Calculated properties

At the DFT-HSE06 level, nickel trialuminide (NiAl$_3$) (C2/m, #12) (ε_[100] = +1%, uniaxial) (remark: doubtful: it relaxed to a cell whose proportions differ from the given one's by over 8%) shows a volume of 14.2 Å³/atom.

According to MS-B86bl, KNO3 (R32) has a volume of 19.6 Å³/atom. Experiment gives KNO3 (R3m) a volume of 15.92 Å³/atom (diffraction).

At the DFT-HSE06 level, MoNi (P4/nmm, #129) shows a volume of 13.0 Å³/atom.

At the vdW-DF-C09 level, sodium ozonide (NaO$_3$) (P2$_1$, #4) (ε_[001] = -0.5%, uniaxial) shows a volume of 13.1 Å³/atom. When unstrained NaO3 (Imm2) is measured, the volume is 13.33 Å³/atom (diffraction).

According to SevenNet-0 (machine-learned potential), CsK$_2$H$_2$F (Immm, #71) has a volume of 25.7 Å³/atom.

At the N12 level, Zn4SSeTe2 (Cm) (+3% uniaxial strain along [010]) shows a volume of 24.7 Å³/atom.

According to DFT (LDA), Pb$_4$SnS$_3$Se$_2$ (Imm2, #44) has a volume of 25.8 Å³/atom.

According to PET-MAD-S 1.6 (machine-learned potential), Pd$_3$Au$_3$Cu$_3$InSn$_2$ (P$\bar{1}$, #2) has a volume of 16.3 Å³/atom.

According to PET-OMAD-S (machine-learned potential), Sc2Se3 (Immm) has a volume of 23.5 Å³/atom.

According to rVV10, LaIBr2 (Cmc21) has a volume of 34.7 Å³/atom.

At the DFT-r2SCAN level, ScAlN2 (R3m) shows a volume of 12.5 Å³/atom.

According to DFT-PBEsol, Al$_3$B$_2$As$_5$ (R3m, #160) (-1.2% (10$\bar{1}$0) biaxial strain) has a volume of 18.7 Å³/atom.